Computed values

DFT (PBEsol) predicts that the (100) surface of Ga2AlNAs2 (Imm2) (3.7 Å film) has an ionization potential of 4.82 eV.
LDA+SOC gives a nanosheet of Ga$_{2}$SeS (P6$_{3}$mc) (number of layers: 4) (remark: doubtful) an ionization potential of 5.17 eV.
r2SCAN+rVV10 predicts that a (010) film of BaSnS2 (about 12 Å thick, with Pb for the outermost Ba) has an ionization potential of 5.11 eV.
DFT (PBEsol) gives the (11-20) surface of Mg3ZnS4 (R-3m) (3.6 Å film) an ionization potential of 6.33 eV.
r2SCAN meta-GGA gives the (110) facet of Ba$_{2}$PtH$_{6}$ (Cmce) (slab thickness = 8.2 Å) an ionization potential of 3.83 eV.
r2SCAN meta-GGA gives a sheet of SiH (P-3m1) (1 layer) an ionization potential of 5.27 eV.
MS2 gives the (110) facet of rock salt CsCl (Fm$\bar{3}$m) (slab thickness = 14.6 Å) an ionization potential of 5.69 eV. Experimentally, CsCl (Pm-3m) has an ionisation energy of 7.71 eV (photoelectric threshold).
DFT-LDA gives the (001) facet of stishovite (SiO$_{2}$) (slab thickness = 8.1 Å) an ionization potential of 6.93 eV. In experiments on SiO2 (amorphous), the ionisation energy is 9.4 eV.
PBE+D3(BJ) gives a nanosheet of InGaSe$_{2}$ (R3m) (number of layers: 4) (remark: doubtful) an ionization potential of 4.96 eV.
DFT (PBE) predicts that the (100) surface of HfTiO4 (I-4m2) (3.9 Å film) has an ionization potential of 7.21 eV.
DFT (PBE) gives a nanosheet of Si$_{3}$H an ionization potential of 4.83 eV.
revTPSS gives the (110) facet of LiSi$_{2}$N$_{3}$ (Cmc2$_{1}$) (slab thickness = 13.8 Å) an ionization potential of 5.45 eV.
HSE06@PBE predicts that the (11$\bar{2}$0) facet of LaAgF$_{4}$ (R$\bar{3}$m) (slab thickness = 8.3 Å) has an ionization potential of 6.95 eV.
HSE03 predicts that a two-dimensional crystal of Ge3SSeTe (P3m1, no. 156) (1-layer slab) (remark: doubtful) has an ionization potential of 5.76 eV.
HSE06 hybrid DFT gives the (001) facet of CsI$_{3}$ (Pnma) (slab thickness = 10.5 Å) an ionization potential of 6.77 eV.
DFT (PBEsol) gives the (10$\bar{1}$0) facet of InGa$_{5}$As$_{6}$ (P31m) (slab thickness = 6.1 Å) an ionization potential of 5.38 eV.
r2SCAN meta-GGA predicts that the (11$\bar{2}$0) facet of wurtzite MgTe (P6$_{3}$mc) (slab thickness = 11.5 Å) has an ionization potential of 6.16 eV.
DFT-LDA gives a nanosheet of 3R-WS$_{2}$ (number of layers: 3) (remark: doubtful) an ionization potential of 5.16 eV. Experimentally, WS2 (R3m) has an ionisation energy of 5.74 eV (film, 1 layer).
PBE+D3(BJ) predicts that a nanosheet of BiTeI (P3m1) (number of layers: 3) (remark: doubtful) has an ionization potential of 4.71 eV.
HSEsol predicts that the (100) facet of InGa$_{4}$As$_{5}$ (Imm2) (slab thickness = 6.2 Å) has an ionization potential of 5.47 eV.
DFT (PBE) gives the (100) surface of tetragonal WO3 (P4/ncc) (5.3 Å film) an ionization potential of 8.37 eV.
DFT (PBE) gives a nanosheet of Al$_{3}$GaSe$_{4}$ (remark: doubtful) an ionization potential of 5.67 eV.
revPBE+D3 predicts that the (110) facet of alpha-CuInSe$_{2}$ (slab thickness = 8.2 Å) has an ionization potential of 4.89 eV. In experiments on CuInSe2 (I-42d), the ionisation energy is 5.65 eV (single crystal, (011) face, photoelectron spectroscopy).
DFT (PBEsol) gives the (100) surface of ZrO2 (P42/nmc) (7.2 Å film) (remark: doubtful: the cells may differ in a second way, such as a distortion that only some of them made, so their differences needn't come from the stated change) an ionization potential of 5.90 eV.
PBE+D3(BJ) gives the (11-20) surface of AgGaSeTe (P3m1) (7.7 Å film) an ionization potential of 5.35 eV.
DFT (PBE) predicts that the (010) facet of baddeleyite-type HfO$_{2}$ (slab thickness = 5.2 Å) has an ionization potential of 3.90 eV.
DFT (PBEsol) predicts that the (11$\bar{2}$0) facet of InGaPSb (P3m1) (slab thickness = 4.2 Å) has an ionization potential of 5.35 eV.
r2SCAN meta-GGA predicts that the (110) facet of rock salt NaF (Fm$\bar{3}$m) (slab thickness = 11.3 Å) has an ionization potential of 6.57 eV.
SCAN gives the (11$\bar{2}$0) facet of SnGeSi$_{4}$ (P3m1) (6.1 Å film with H-terminated surfaces) an ionization potential of 4.98 eV.
PBE+D3(BJ) predicts that the (010) facet of InGaS$_{3}$ (Cm) (slab thickness = 7.7 Å) has an ionization potential of 6.07 eV.
DFT (PBE) predicts that the (001) facet of GeSiO$_{4}$ (P2$_{1}$) (slab thickness = 7.1 Å) has an ionization potential of 8.07 eV.
rev-vdW-DF2 predicts that a nanosheet of Sn$_{2}$Ge$_{2}$SSe$_{3}$ (Pm) (number of layers: 2) (remark: doubtful) has an ionization potential of 4.95 eV.